WC gives Na2PdC2 in P-3m1 (+2.4% biaxial strain in the (0001) plane) a V/N of 19.0 A^3/atom.
r2SCAN gives PbPd2O3 in #65 a DOS within ~0.2 eV of EF of 0.534 states/eV per atom.
MACE-MPA-0 (machine-learned potential) gives Th2PO2I in #99 a V/N of 21.9 A^3/atom.
MACE-MPA-0 (machine-learned potential) gives ordered Ti0.5Zr0.5Si in #26 an enthalpy of formation of -0.82 eV atom⁻¹.
PBEsol predicts that ScYN2 in #156 has a me* of 0.67 m₀.
PBEsol predicts that NaH in Fm-3m has a V/N of 13.8 A^3/atom. Experimentally, it has a volume of 14.53 Å³/atom (diffraction).
PET-OMat-S (machine-learned potential) predicts that Nb3AsP2 in #44 has a V/N of 16.7 A^3/atom.
PBEsol predicts that NbW in #65 has a min. optical phonon freq. at Γ (imag. as negative) of 168.4 1/cm.
PBE predicts that TiSiC2 in #186 (+2% biaxial strain in the (0001) plane, other dimensions held) has a strain energy of 12.46 meV per atom and an avg. in-plane stress (+ = tension) of 8.151 GPa.
PBE gives SrGa4 in #139 a DOS within ~0.2 eV of EF of 0.212 states/eV per atom.
PBE gives Li6NiCl8 in #225 an enthalpy of formation of -1.62 eV atom⁻¹.
rVV10 gives WCr3O12 in #6 a V/N of 12.2 A^3/atom.
PBE+U predicts that RbTiV2O7 in #13 has a total magnetic moment per atom of 0.09 μB per atom.
PET-MAD-S 1.6 (machine-learned potential) predicts that TaSi4CGe4 in #160 has a V/N of 19.3 A^3/atom.
PBE gives a 2D form of WSSe (+1.6% biaxial strain in its plane) a min. optical phonon freq. at Γ (imag. as negative) of 194.6 1/cm.
PBE predicts that Ga5Al3N8 in Cm (+2.4% biaxial strain in the (001) plane) has a calculated bandgap energy of 2.20 eV.
LDA gives Sr2BiNbO6 in Amm2 an enthalpy of formation of -2.68 eV atom⁻¹.
PBE predicts that In2TeS in Fmmm (-2% biaxial strain in the (100) plane) has a strain energy of 3.211 meV per atom and an avg. in-plane stress (+ = tension) of -0.838 GPa.
PBE predicts that Mg2LaTe3F in #187 (remark: doubtful: it includes the strain energy of another functional's geometry) has an enthalpy of formation of -1.64 eV atom⁻¹.
HSE06@PBE predicts that Pb2GeSiO8 in #12 (remark: doubtful: the step to a band edge, which was taken from another method's bands, may not hold here) has a calculated direct band gap of 0.249 eV.
HSE03 gives Mg3HgSTe3 in P3m1 a calculated bandgap energy of 1.19 eV.
PBE+U gives Rb3CrO3 in #198 a cell parameter a of 8.900 Å.
r2SCAN+SOC predicts that nickel selenide in #131 (+3% uniaxial strain along [001]) has an average vF of 1.611 10⁵ m/s.
PBEsol predicts that Ga2PN in #115 (at 4 GPa) (remark: without LO-TO splitting) has a highest-frequency Γ mode without LO–TO splitting of 511 1/cm.
PBEsol+U gives GdPt4In in #216 a calculated bandgap energy of 0.00 eV.
PBE+U gives GdCo6Si6 in #191 an enthalpy of formation of -0.53 eV atom⁻¹.
SevenNet-l3i5 (machine-learned potential) gives LaSi2TaO8 in #119 a min. optical phonon freq. at Γ (imag. as negative) of 93.51 1/cm.
PBEsol predicts that Ta3NbO10 in Pm (-3.6% biaxial strain in the (001) plane, other dimensions held) has an average nearest-neighbour interatomic distance of 1.891 Å, a minimum distance from O to its nearest neighbors of 1.812 Å and a maximum first-shell bond length around oxygen of 2.188 Å.
Tersoff (force field) gives ordered Ge0.75Si0.25 in #115 (+1.5% uniaxial strain along [100], other dimensions held) a min. optical phonon freq. at Γ (imag. as negative) of 167.1 1/cm.
SevenNet-l3i5 (machine-learned potential) gives Li4SnSiP4 in #38 (remark: doubtful: it relaxed to a cell whose proportions differ from the given one's by over 8%) a V/N of 19.0 A^3/atom.
PBE predicts that ordered Na0.6Li0.4Cl in #12 has an enthalpy of formation of -1.82 eV atom⁻¹.
HSE06@PBE predicts that ordered AlSe0.5S0.5 in #187 (+2.25% biaxial strain in the (0001) plane) has a calculated bandgap energy of 1.84 eV.